DFT results

| crystal | symmetry | measured | functional | result |
|---|---|---|---|---|
| NaZn₄Al | P-6m2, No. 187 | - | r2SCAN meta-GGA | r2SCAN resistivity of a square wire of width 8 nm at 300 K 20.2 uOhm cm |
| ZrGa | I41/amd | volume = 19.20 Å³/atom (diffraction) | r2SCAN meta-GGA | average volume per atom 19 Å³/atom |
| Ra₂Ba₃Ge₃ | Fmmm, No. 69 | - | r2SCAN meta-GGA | average volume per atom 40 Å³/atom |
| PdPtBi | I4/mmm, No. 139 | - | DFT (PBE) | density ρ 14.28 g/cm^3; energy relative to the most stable decomposition products 29 meV atom⁻¹; atomization energy per atom 4.13 eV/atom; N(EF) 0.56 per eV per atom |
| LiSi7S | P-3m1 | - | r2SCAN+rVV10 | minimum eigenvalue of the hole effective-mass tensor 0.34 m₀; hole effective mass in the heaviest direction 1.26 m₀; valence-band DOS effective mass 0.95 m₀; splitting between the top two valence bands at the VBM 0.00 eV; minimum splitting between the top two valence bands near the VBM 0.00 eV; energy separation between the VBM and the opposite-spin valence band edge 0.00 eV |
| KTaTe₂ | P6₃/mmc, No. 194 | - | r2SCAN meta-GGA | calculated direct gap Eg^dir 0.82 eV |
| Hf₂ReSi₂ | P4/mbm, No. 127 | - | r2SCAN meta-GGA | density ρ 12.28 g/cm^3; energy relative to the most stable decomposition products 54 meV atom⁻¹; atomization energy per atom 6.71 eV/atom; N(EF) 0.36 per eV per atom |
| Li₃Al₂Nb₃O₁₂ | R3, No. 146 | - | at 0 K, r2SCAN | maximum clamped Pockels coefficient r^S 25.79 pm/V; clamped Pockels figure of merit n³r maximised over direction 263.6 pm/V; max. n³r^S/ε (ε parallel to the field) 6.44 pm/V |